First-principles data

zinc-blende AlAs in F-43m by HSE06 hybrid DFT → effective isotropic shear modulus μ 44.6 GPa, isotropic modulus of elasticity E 112 GPa, orientation-averaged Poisson's ratio 0.253, elastic stiffness c11 116 GPa, elastic stiffness c12 55.1 GPa, elastic stiffness c13 55.1 GPa [lab value: shear modulus = 44 GPa, Young's modulus = 116 GPa, Poisson's ratio = 0.3 (zincblende), C11 = 119.9 GPa (zincblende), C12 = 57.2 GPa (zinc blende, 300 K)]
TmPt2 in Fd-3m by revPBE+D3 → ΔE_f -1.05 eV per atom
calomel (HgCl) by GGA-PBEsol → theoretical E_g^dir 3.16 eV
Ru4CeP12 in Im-3 by vdW-DF-cx → magnetic moment 0.00 μ_B/atom
rock-salt RbCl in Fm-3m by vdW-DF2 → incompressibility 17 GPa [lab value: bulk modulus = 15.6 GPa (NaCl structure, 298 K, adiabatic)]
orthorhombic AlGdO3 by HSE06+D3 → incompressibility 214 GPa [lab value: bulk modulus = 203 GPa]
MnBr2 in P-3m1 by vdW-DF-cx → ΔE_f -0.77 eV per atom [lab value: formation enthalpy = -379 kJ/mol (trigonal, 298 K)]
rock-salt SrO in Fm-3m by PBE0 → static dielectric constant ε_0 17.4 [lab value: static permittivity = 13.2 (NaCl type)]
matlockite-type BaClF in P4/nmm by BEEF-vdW → ΔE_f -3.48 eV per atom
orthorhombic W3Al2O12 by r2SCAN meta-GGA → ΔE_f -2.59 eV per atom
Ga2Ru in Fddd by HSE06 hybrid DFT → theoretical E_g^dir 1.50 eV
Fe2YbO4 in R-3m by r2SCAN0 → ΔE_f -2.57 eV per atom
rock-salt SrSe by r2SCAN meta-GGA → volume per atom 30.9 Å^3/atom [lab value: volume = 30.23 Å³/atom (diffraction)]
KSb5S8 in Pc by BEEF-vdW → ΔE_f -0.44 eV per atom
Ti3GeC2 in P6_3/mmc by DFT-LDA → ΔE_f -0.95 eV per atom
K2Te in Fm-3m, structure relaxed with r2SCAN+rVV10 by G0W0 from PBE → theoretical band gap 3.80 eV